DFT results

crystal & symmetry & case & measured & functional & electron affinity [eV] \\
\hline
As$_2$S$_3$ & P-1 & two-dimensional structure, 1-layer-thick film & - & PBE+D2 & 3.5 \\
PbMgSe$_2$ & R-3m & (11-20) slab, film 8.1 angstroms in thickness & - & r2SCAN meta-GGA & 3.2 \\
Al$_3$P$_2$As & P3m1 & (11-20) slab, film 7.8 angstroms in thickness & - & DFT-LDA & 4.6 \\
RuSe$_2$ & Pa-3 & (001) slab, film 5.9 angstroms in thickness & - & HSE06@PBE & 4.2 \\
MgCd3ZnTe5 & R3m & (11-20) surface, 6.8 Å film & - & LAK & 3.4 \\
hexagonal diamond Sn & - & (0001) slab, 3.9 Å thick hydrogen-passivated film & - & GGA-PBE & 4.5 \\
alpha-GeSe & - & two-dimensional structure, 4-layer stack & GeSe (Pnma): electron affinity 4.27 eV (ionisation energy less the band gap) & DFT-LDA & 4.0 \\
CuPt-ordered In$_2$AsSb & - & (11-20) slab, film 4.5 angstroms in thickness & - & WC & 3.6 \\
α-CsCl & - & (110) slab, film 8.4 angstroms in thickness & - & r2SCAN meta-GGA & 0.6 \\
cubic BAs & - & (110) slab, film 6.7 angstroms in thickness & - & HSE06@PBE & 4.4 \\
BaGe$_3$ & P6$_3$/mmc & (10-11) slab, film 3.8 angstroms in thickness & - & GGA-PBEsol & 3.2 \\
AlGa$_2$As$_3$ & P3m1 & (11-20) slab, film 4.0 angstroms in thickness & - & r2SCAN meta-GGA & 3.6 \\